formula	symmetry	system	method	remark	result	experiment
molybdenum(IV) selenide	-	2D sheet	DFT-HSE06	-	CBM depth below vacuum 3.64 eV	-
body-centered tetragonal zinc(II) oxide	-	biaxially strained by +2% in the (001) plane	PET-MAD-S 1.6 (machine-learned potential)	-	cell volume per atom 12.5 Å3/atom	unstrained ZnO (P63mc): volume 11.90 Å³/atom (293 K, diffraction)
monoclinic dilead trioxide	P21/c	+3.6% [100] uniaxial strain, lateral dimensions fixed	DFT-PBEsol	-	average distance from each atom to its closest neighbor 2.194 Å; shortest center-to-vertex distance in the O coordination polyhedron 2.139 Å; maximum first-shell O–neighbour separation r_max 2.466 Å	-
orthorhombic Ti2CN	Pmmn	+1.6% uniaxial strain parallel to [100]	MACE-MPA-0 (machine-learned potential)	-	energy relative to the unstrained structure 3.804 meV per atom; uniaxial stress (+ tensile, − compressive) 7.710 GPa	-
KAuS5	Ibam	-	DFT-PBE	-	computed direct band gap 1.814 eV	-
MgZnGeO4	Imma	-	DFT-PBE	doubtful: it includes the strain energy of another functional's geometry	ΔHf -1.83 eV/atom	-
rhombohedral SrCd3O4	R-3m	-	DFT-PBEsol	-	computed direct band gap 0.543 eV	-
tetragonal Pt3Fe	P4/mmm	biaxially strained by +2.4% in the (001) plane	PW91	-	magnetic moment 0.00 μ_B/atom	unstrained Pt3Fe (disordered fcc, Fm-3m): saturation moment per atom 1 μB (disordered by cold working, low temperature)
trigonal SnSi5C6	P3m1	-	MACE-MPA-0 (machine-learned potential)	-	cell volume per atom 11.4 Å3/atom	-
2H-LiNbS2	-	-3.6% uniaxial strain parallel to [11-20]	CHGNet 0.3.0 (machine-learned potential)	-	lowest zone-center optical phonon frequency (negative if imaginary) 37.87 1/cm	-
trigonal ordered Hf0.5Ti0.5S2	P-3m1	-	PBE+D3(BJ)	-	unit-cell parameter a 3.496 Å; cell length c 11.29 Å; D_calc 4.928 g cm⁻³; average distance from each atom to its closest neighbor 2.479 Å	-
ZnPbO2	P4mm	-	rev-vdW-DF2	doubtful	hole eff. mass (directional harmonic avg.) 0.871 m_e	-
AgSb2Au	Cmmm	at 3 GPa	DFT-PBE	-	DOS within ~0.2 eV of EF 0.393 states/eV per atom; average electron speed at the Fermi level 11.97 10⁵ m/s	-
tetragonal Ba2ScTaO6	P4/mmm	-	DFT-PBE	doubtful: it includes the strain energy of another functional's geometry	ΔHf -3.10 eV/atom	-
In3GaSb2As2	Pmm2	-	DFT-PBEsol	-	cell volume per atom 29.9 Å3/atom	-
trigonal InGa2As2Sb	P3m1	biaxially strained by -1% in the (10-10) plane	DFT (LDA)	-	cell volume per atom 25.5 Å3/atom	-
rhombohedral SbFeO3	R3m	-	MACE-MPA-0 (machine-learned potential)	not the ground state	cell volume per atom 14.0 Å3/atom	-
hexagonal trisodium bismuthide	P63/mmc	-	DFT-r2SCAN	-	lowest zone-center optical phonon frequency (negative if imaginary) 35.82 1/cm	-
monoclinic Cs2PbSe3	C2/m	-	DFT-PBEsol	-	unit-cell parameter a 14.92 Å; lattice parameter b 7.432 Å; cell length c 10.63 Å; D_calc 4.891 g cm⁻³; average distance from each atom to its closest neighbor 2.918 Å; lattice angle β of the conventional cell 125.1 deg	-
cubic Y2Mn2Se7	Fd-3m	-	DFT-PBEsol	not the ground state	magnetic moment 0.56 μ_B/atom	-
monoclinic Hf2ZrCN2	Pm	-	PET-MAD-S 1.6 (machine-learned potential)	-	cell volume per atom 12.1 Å3/atom	-
hexagonal TaNi6Ge3Si3	P-6m2	-	DFT (LDA)	doubtful: it includes the strain energy of another functional's geometry	ΔHf -0.43 eV/atom	-
Zr4Co7Ge6	Im-3m	-0.5% uniaxial strain along [001]	DFT-PBE	-	cell volume per atom 14.4 Å3/atom	-
trigonal ordered AlAs0.5Sb0.5	P3m1	biaxially strained by -2% in the (0001) plane	DFT-r2SCAN	-	ε⊥ (normal to the (0001) plane) 0.887 %	-
4H-carborundum	P63mc	initially P63mc	DFT-PBE	-	unit-cell parameter a 3.099 Å; cell length c 10.14 Å; D_calc 3.157 g cm⁻³; average distance from each atom to its closest neighbor 1.897 Å; minimum Si–neighbor distance d_min 1.896 Å	a = 3.081, c = 10.085 Å (4H), density 3.2 g/cm³ (4H)
chalcopyrite silver aluminum diselenide	-	biaxially strained by -3% in the (110) plane	PBE+D3(BJ)	without LO-TO splitting	ω_max(Γ) 378 1/cm	-
MgZn2Te3	Imm2	+1% biaxial strain in the (001) plane	mBJ	-	average electron effective mass 0.19 m_e	-
Al5P4Sb	I-4	-	PET-OMat-S (machine-learned potential)	without LO-TO splitting	ω_max(Γ) 416 1/cm	-
trigonal Al6PAs2Sb3	P3m1	biaxially strained by +0.75% in the (0001) plane	DFT-PBEsol	-	lowest zone-center optical phonon frequency (negative if imaginary) 35.57 1/cm	-
Ru3IrO8	P2/m	-	DFT-PBE	-	ΔHf -1.00 eV/atom	-
trigonal ordered Na0.75Li0.25S	P-3m1	biaxially strained by -1.2% in the (0001) plane	DFT-PBE	-	average electron effective mass 0.54 m_e	-
hexagonal titanium monocarbide	P63mc	-	PET-OMat-S (machine-learned potential)	-	cell volume per atom 11.2 Å3/atom	TiC (Fm-3m): volume 10.13 Å³/atom (diffraction)